DFT results

Within Vashishta (force field), zinc blende indium(III) phosphide (-0.5% biaxial strain in the (001) plane) is found to have a volume of 25.2 Å³/atom. Experimentally, unstrained InP (F-43m) has a volume of 25.27 Å³/atom (diffraction).